Computed values

formula; symmetry; case; measured; method; remark; result
Sn4SSeTe2; P2/m; -; -; PET-OMat-S (machine-learned potential); -; "shear modulus (VRH average) 22.10 GPa; E_VRH 57.18 GPa; νH 0.294; vL (polycrystal) 3.574 km/s; transverse elastic wave velocity in the polycrystal 1.931 km/s; θD from elastic constants 207.8 K"
WVO4; Cmmm; -; -; PBEsol; -; "DOS near EF (about ±0.2 eV) 0.485 states/eV per atom; spin polarization around the Fermi energy 53.59 %; largest on-site spin moment 1.359 μ_B"
MnAl; Pm-3m; -; MnAl (phase not stated): formation enthalpy -43.4 kJ/mol; PBEsol; -; enthalpy of formation -0.2 eV per atom
SnPbO2; Pmn21; -; -; LDA; doubtful: it includes the strain energy of another functional's geometry; enthalpy of formation -1.3 eV per atom
Ba3ZrTi2O9; Cmm2; +0.8% biaxial strain in the (100) plane; -; PET-MAD-S 1.6 (machine-learned potential); -; "strain energy 1.405 meV per atom; average in-plane stress (tensile positive) 2.056 GPa"
Ge5Si; Imm2; -3% strain along [100], no Poisson relaxation; -; PET-MAD-S 1.6 (machine-learned potential); -; lowest Γ-point phonon frequency excluding acoustic modes (imaginary reported as negative) 79.77 cm⁻¹
Ge2SbGaTe5; P3m1; -; -; r2SCAN; doubtful: the k-mesh, or the interpolation on it, may be too coarse; DOS near EF (about ±0.2 eV) 0.247 states/eV per atom
Mg3SeTe2; C2/m; -; -; PET-MAD-S 1.6 (machine-learned potential); -; enthalpy of formation -1.1 eV per atom
FeIr3Ni2; P3m1; -; -; PET-OMat-S (machine-learned potential); -; enthalpy of formation 0.0 eV per atom
Co3PtSi8; Cmmm; 4 GPa; -; PBE; -; V/N 13 A^3/atom
MoSSe; P63mc; (0001) in-plane biaxial strain of +0.8%; MoSSe (Janus 2H-type monolayer, P3m1): highest zone-centre phonon 444 cm⁻¹ (monolayer, 10 K, Raman); rev-vdW-DF2; without LO-TO splitting; highest-frequency Γ mode without LO–TO splitting 424 cm⁻¹
gold(I) chloride; -; 2D sheet; -; PBE0@PBE; -; computed band gap 4.0 eV
Li2GaAlTe4; I-4; -; -; PET-MAD-S 1.6 (machine-learned potential); -; V/N 30 A^3/atom
Pb3CdS4; R-3m; (0001) in-plane biaxial strain of +3%, no out-of-plane cell relaxation; -; PBE; -; "⟨dNN⟩ 2.976 Å; min. Pb–1NN distance 3.038 Å; longest Pb bond length in the first coordination shell 3.052 Å"
In2GaAlS6; Cm; -; -; PBEsol; -; effective mass of electrons 0.16 m₀
WTi4C5; R-3m; -; -; PBEsol; -; enthalpy of formation -0.8 eV per atom
Ru2Si; P63/mmc; 16 GPa; -; rSCAN; -; DOS near EF (about ±0.2 eV) 1.169 states/eV per atom
ZnGePAs; R3m; -; -; PET-OMat-S (machine-learned potential); -; "single-crystal elastic constant C44 29.80 GPa; νH 0.328; vL (polycrystal) 4.454 km/s; transverse elastic wave velocity in the polycrystal 2.253 km/s; θD from elastic constants 267.2 K"
Sr2MoWO8; I-4; on the lattice of Ba2MoWO8; -; HSE06@PBE; -; computed band gap 5.8 eV
alpha-gallium(III) oxide; -; (11-20) in-plane biaxial strain of -1.5%, no out-of-plane cell relaxation; -; PET-OMat-S (machine-learned potential); -; "strain energy 6.456 meV per atom; average in-plane stress (tensile positive) -7.096 GPa"
CaAl2Si2-type BaMg2As2; -; -; -; RPBE; -; V/N 28 A^3/atom
CdZn2O3; Imm2; (100) in-plane biaxial strain of +1.5%; -; GLLB-SC; -; computed band gap 1.4 eV
tin disulfide; -; 2D sheet; -; PBEsol; -; conduction band minimum below the vacuum level 5.2 eV
MoSeTe; -; 2D sheet; -; PBE; -; "a 3.432 Å; ⟨dNN⟩ 2.611 Å; z_max − z_min of the atomic positions 3.478 Å"